DFT results

r2SCAN run on NaNbO3 [R3m], +1.6% biaxial strain in the (0001) plane finished: cell volume per atom = 13 Å³/atom; vs expt.: unstrained NaNbO3 (Pbcm): volume 11.88 Å³/atom (diffraction)
PET-OMat-S (machine-learned potential) run on SnMgTe₂ [#166] finished: Voigt–Reuss–Hill shear modulus = 23.34 GPa, modulus of elasticity (Hill average) = 59.14 GPa, C11 = 71.36 GPa, C12 = 25.03 GPa, C13 = 30.39 GPa, C33 = 66.45 GPa
PBE run on AuCu₂Sn₃ [#164] finished: mean density of states in a window of roughly ±0.4 eV centred on EF = 0.349 states/eV per atom
PBEsol run on ordered Mg₀.₅Cd₀.₅C₆ [#191], at 20 gigapascals finished: cell volume per atom = 9 Å³/atom
PET-MAD-S 1.6 (machine-learned potential) run on CuAsF₄ [#65] finished: cell volume per atom = 14 Å³/atom
PBE run on InSbTe₃, isolated sheet, in-plane εxx = εyy = +3% finished: WF = 5.1 eV
GFN1-xTB (tight binding) run on WMoSe4 [Pmmn], -0.5% uniaxial strain along [010] (remark: without LO-TO splitting) finished: highest Γ-point phonon frequency = 306 1/cm
Stillinger-Weber (force field) run on Cd₃SeTe₂ [#44] finished: Voigt–Reuss–Hill shear modulus = 22.87 GPa, modulus of elasticity (Hill average) = 58.85 GPa, ν_VRH = 0.286, longitudinal sound velocity vl (polycrystalline) = 3.614 km/s, S-wave velocity of the polycrystalline material = 1.977 km/s, ΘD (elastic) = 207.3 K